## BrClIn2 (space group P4/mmm)
WC results
remark: without LO-TO splitting
highest Γ-point phonon frequency: 140 cm-1

## collapsed tetragonal As2CaFe2 (space group I4/mmm), (110) in-plane biaxial strain of -1.6%
DFT-PBEsol results
remark: without LO-TO splitting
highest Γ-point phonon frequency: 348 cm-1

## PbSrSn2O6 (space group I-42m)
DFT-PBE results
remark: without LO-TO splitting
highest Γ-point phonon frequency: 698 cm-1

## anti-NiAs-type NNb, (0001) in-plane biaxial strain of -0.8%
MACE-MPA-0 (machine-learned potential) results
remark: without LO-TO splitting
highest Γ-point phonon frequency: 611 cm-1

## Ag3Bi2SbTe6 (space group P-3m1)
SevenNet-l3i5 (machine-learned potential) results
remark: without LO-TO splitting
highest Γ-point phonon frequency: 132 cm-1

## Br4Li2Pd (space group P4/mmm)
DFT-PBEsol results
remark: without LO-TO splitting
highest Γ-point phonon frequency: 281 cm-1

## 3R-CuInO2, (11-20) in-plane biaxial strain of +0.75%
DFT-PBEsol results
remark: without LO-TO splitting
highest Γ-point phonon frequency: 643 cm-1
experiment: unstrained CuInO2 (3-layer polytype, R-3m): highest zone-centre phonon = 678 cm⁻¹ (powder, Raman)

## AuNi2Sn (space group F-43m)
WC results
remark: without LO-TO splitting
highest Γ-point phonon frequency: 196 cm-1